Calculations on neutral Ge on the Si site (Ge<sub>Si</sub>) (next to 1 Ge, 1 Mo, 4 Si and 4 W) in Mo<sub>3</sub>WGe<sub>5</sub>Si<sub>3</sub> (P4mm, #99) (48-atom cell) with r²SCAN+SOC yield a density of states within about 0.4 eV of the Fermi energy of 0.166 states/eV per atom. With optB86b-vdW, we obtain for UNi4Zn (F-43m) a density of states within about 0.4 eV of the Fermi energy of 1.414 states/eV per atom. With r2SCAN, we obtain for C14 Os<sub>2</sub>Ce a unit cell dimension a of 5.301 Å, a unit cell dimension c of 8.987 Å, a ρ<sub>calc</sub> of 15.81 g cm⁻³, a mean nearest-neighbor separation of 2.788 Å and a shortest interatomic contact of 2.594 Å. With PBEsol, we obtain for a slab cut parallel to the (0001) plane of CuPt<sub>2</sub> (about 13 Å thick) a unit cell dimension a of 2.710 Å, a mean nearest-neighbor separation of 2.619 Å and a z<sub>max</sub> − z<sub>min</sub> of the atomic positions of 10.78 Å. Calculations on MgZnGeSiO6 (Cc) with HSE06@PBE yield a calculated band gap E<sub>g</sub> of 5.16 eV. Calculations on neutral Se on the S site (Se<sub>S</sub>) (site 4 of 5) in Zn<sub>5</sub>CdS<sub>5</sub>Se (Cm, #8) (36-atom cell, from the pure elements) with HSE06 (remark: doubtful: it includes the strain energy of another functional's geometry) yield a formation energy of 0.20 eV. Calculations on B<sub>3</sub>AlNAs<sub>2</sub>P (Amm2, #38) with HSE06 yield a cell volume per atom of 12.6 Å³ per atom. Calculations on the (100) surface plane of Al<sub>2</sub>Ni<sub>2</sub>Y (I4/mmm, #139) (5.9 Å film) with LDA yield a density of states within about 0.2 eV of the Fermi energy of 0.675 states/eV per atom. Calculations on MnAuCs<sub>2</sub>Br<sub>6</sub> (I4/mmm, #139) with r²SCAN+SOC yield a magnetic moment per atom of 0.40 μ_B/atom. Experiment gives VYO4 (I41/amd) a band gap of 3.5 eV. Calculations on zircon-type VYO<sub>4</sub> with DD-PBE0 yield a calculated widest band gap in the vicinity of the Fermi level of 5.393 eV and a calculated occupied-unoccupied gap of 5.393 eV. Calculations on P on the Se site (P<sub>Se</sub>) (site 2 of 3) in ordered ZnS<sub>0.4</sub>Se<sub>0.6</sub> (Cm, #8) (1 in 9) with LDA (remark: doubtful: it includes the strain energy of another functional's geometry) yield a substitution energy E<sub>sub</sub> of 1.73 eV. With SCAN+rVV10, we obtain for a neutral N vacancy defect (v<sub>N</sub>) in Ga<sub>4</sub>InNAs<sub>4</sub> (R3m, #160) (40-atom cell, from the pure elements) (remark: doubtful: it includes the strain energy of another functional's geometry) a formation energy of 1.19 eV. With PET-MAD-S 1.6 (machine-learned potential), we obtain for Ti<sub>3</sub>N (R-3c, #167) a compression modulus of 167 GPa. Calculations on the (010) surface of Ni3Cu7 (C2/m) (3.5 Å film) with r2SCAN yield a calculated band gap E<sub>g</sub> of 0.00 eV. With PBEsol, we obtain for the (11-20) surface of BaMg2Au (R3m) (7.2 Å film) a calculated band gap E<sub>g</sub> of 0.00 eV. With WC, we obtain for the (100) surface plane of Ag<sub>2</sub>TeI<sub>4</sub> (I4/m, #87) (8.0 Å film) an E<sub>vac</sub> − E<sub>CBM</sub> of 4.71 eV. Calculations on Se substituting for O (next to 1 Al) in Ca3Al2O6 (I4/mmm) (1 in 30) with r2SCAN yield a substitution energy E<sub>sub</sub> of 4.44 eV. Calculations on a neutral Ti vacancy defect (v<sub>Ti</sub>) in RhTi<sub>3</sub>Hf<sub>2</sub> (R-3m, #166) (24-atom cell) with HSE06 yield a density of states within about 0.4 eV of the Fermi energy of 0.940 states/eV per atom. Calculations on Mn on the Ge site (Mn<sub>Ge</sub>) in GeAs<sub>2</sub>Te<sub>4</sub> (R-3m, #166) (1 in 4) with mBJ yield a total magnetic moment per cell of 5.001 μB and a maximum site-projected spin moment of 4.057 μB. With r²SCAN+SOC, we obtain for Sc6RhTe2 (P31m) a density of states within about 0.4 eV of the Fermi energy of 0.967 states/eV per atom. Calculations on the (010) surface of CaMg5Cu2 (Immm) (12.3 Å film) with PBEsol yield an E<sub>surf</sub> of 0.83 J/m². With PBE0, we obtain for Cs<sub>3</sub>RbTeSSe<sub>4</sub> (Cm) a calculated band gap E<sub>g</sub> of 2.51 eV. With HSE06, we obtain for the (10-11) surface plane of InScO (R-3m, #166) (8.9 Å film) (remark: doubtful: it includes the strain energy of another functional's geometry) an E<sub>surf</sub> of 0.78 J/m². With HSE12s, we obtain for a slab cut parallel to the (100) plane of Ni<sub>2</sub>PdCoFe<sub>2</sub> (about 11 Å thick (on the ordered crystal's own axes), with Mn for the outermost Ni) a work function φ of 3.83 eV. Calculations on Sb on the Sn site (Sb<sub>Sn</sub>) in BiSn<sub>2</sub>Ag (P2<sub>1</sub>/m, #11) (1 in 12) with r2SCAN yield a substitution energy E<sub>sub</sub> of 0.00 eV. Measurements on WMgO4 (P2/c) find an optical gap of 4.17 eV (at an unstated temperature, by ultraviolet–visible spectroscopy, on a sample made by solid-state reaction). With DD-r²SCANH, we obtain for huanzalaite (WMgO<sub>4</sub>) a calculated widest band gap in the vicinity of the Fermi level of 5.971 eV and a calculated occupied-unoccupied gap of 5.971 eV. With EAM (force field), we obtain for ZrNiAuAl (P-3m1) a lowest zone-center optical phonon frequency (negative if imaginary) of 65.35 cm-1. With HSE06, we obtain for neutral Si on the Au site (Si<sub>Au</sub>) (next to 3 Au) in Au<sub>3</sub>Ba<sub>2</sub>Si (Pmm2, #25) (24-atom cell) a density of states within about 0.4 eV of the Fermi energy of 0.418 states/eV per atom. With PBEsol, we obtain for a slab cut parallel to the (010) plane of Ag<sub>2</sub>RbCl<sub>3</sub> (about 8 Å thick (on the ordered crystal's own axes), with Na for the outermost Ag) an ionization potential of 5.45 eV. Calculations on Bi<sub>2</sub>Ba<sub>5</sub>O<sub>2</sub> (C2/m, #12) with r2SCAN yield a ΔE<sub>f</sub> of -1.88 eV per atom. Calculations on the (010) surface plane of Ag<sub>2</sub>H<sub>2</sub>F<sub>5</sub> (Immm, #71) (9.6 Å film) with PBEsol yield a work function φ of 7.07 eV. With BLYP, we obtain for the (001) surface of CoNi4 (I4/m) (3.5 Å film) a density of states within about 0.2 eV of the Fermi energy of 1.527 states/eV per atom, a spin polarization P close to the Fermi level of -71.57 % and a maximum site-projected spin moment of 1.878 μB.